Computed values

CeWO4Cl (space group Pc), on the r2SCAN+U structure by r²SCANh => computed E_g (direct) 1.98 eV
CdI2-type MgI2 by vdW-DF2 => lattice constant a 4.304 Å, lattice parameter c 7.061 Å; vs experiment: a = 4.14, c = 6.9 Å (CdI2 type)
alpha-ZrSi (space group Pnma) by PET-MAD (a learned potential that was trained on r²SCAN), at its own relaxed structure and not DFT's => formation enthalpy -1.0 eV per atom; vs experiment: formation enthalpy -37 kcal/mol (FeB type, 298 K)
BaGa2Ge2O8 (space group P21/c) by GGA-PBE => computed E_g (direct) 3.30 eV
orthorhombic AgNbO3 (space group Pbcm) by MS2 => volume per atom 12 Å³/atom; vs experiment: volume 12.15 Å³/atom (292 K, diffraction)
beta-GaN by optB88-vdW => formation enthalpy -0.6 eV per atom; vs experiment: GaN (P63mc): formation enthalpy -160 kJ/mol
CsSbS2 (space group P21/c) by HSEsol => formation enthalpy -0.8 eV per atom
L12 CrPt3 (space group Pm-3m) by PBE0 => volume per atom 15 Å³/atom; vs experiment: volume 14.52 Å³/atom (diffraction)
zircon-type YCrO4 by LAK => formation enthalpy -2.8 eV per atom
α-LiIO3 by HSE06, corrected for spin-orbit coupling => formation enthalpy -0.9 eV per atom; vs experiment: formation enthalpy -120.31 kcal/mol (298 K)
perovskite KMgF3 (space group Pm-3m) by BEEF-vdW => elastic constant C33 115 GPa, elastic constant C44 44.4 GPa, elastic constant C66 44.4 GPa; vs experiment: C44 49.83 GPa
hexagonal VB2 by BLYP => polycrystalline shear modulus G 213 GPa, polycrystalline elastic modulus E 501 GPa, ν_iso 0.179, elastic constant C11 632 GPa, elastic constant C12 114 GPa, elastic constant C13 113 GPa; vs experiment: Young's modulus 510 GPa
ScAg2 (space group I4/mmm) by r²SCAN => volume per atom 19 Å³/atom
Na2Ti3O7 (space group P21/m) by vdW-DF-cx => formation enthalpy -2.9 eV per atom; vs experiment: formation enthalpy -3482 kJ/mol (298 K, Kubaschewski's thermochemical tables)
aluminate sodalite Ca4Al6WO16 (space group I-43m) by PBE+U => polycrystalline shear modulus G 34.3 GPa, polycrystalline elastic modulus E 90.3 GPa, ν_iso 0.316, elastic constant C11 106 GPa, elastic constant C12 69.3 GPa, elastic constant C13 69.3 GPa
B11 ZrAg (space group P4/nmm) by BLYP => formation enthalpy -0.1 eV per atom
Na2Be4(B2O5)(BO3)2 (space group P1), on the r2SCAN structure by G0W0 from r²SCAN => computed E_g (direct) 8.56 eV
rock-salt NaCl, on the r2SCAN structure by QSGW => computed energy band gap 9.8 eV; vs experiment: band gap 8.5 eV
trirutile-type NiTa2O6 by vdW-DF2 (remark: in its own antiferromagnetic order) => magnetization M 0.0 μ_B/atom
RuO2 (space group P42/mnm) by optB86b-vdW => formation enthalpy -1.2 eV per atom; vs experiment: formation enthalpy -305.1 kJ/mol (298 K, Kubaschewski thermochemical tables)
Mo2N (space group I41/amd) by optB86b-vdW => lattice constant a 4.242 Å, lattice parameter c 7.973 Å; vs experiment: a = 4.2, c = 8 Å (diffraction)
Sm2Mn3Sb4S12 (space group C2/m) by HSE06, corrected for spin-orbit coupling => formation enthalpy -1.0 eV per atom
BaCuSF (space group P4/nmm) by HSE => computed energy band gap 2.8 eV; vs experiment: band gap 3.2 eV (P4/nmm, 298 K, bulk, undoped)
YGa (space group Cmcm) by LAK => formation enthalpy -0.7 eV per atom; vs experiment: formation enthalpy -140 kJ/mol (powder, high-temperature direct synthesis calorimetry)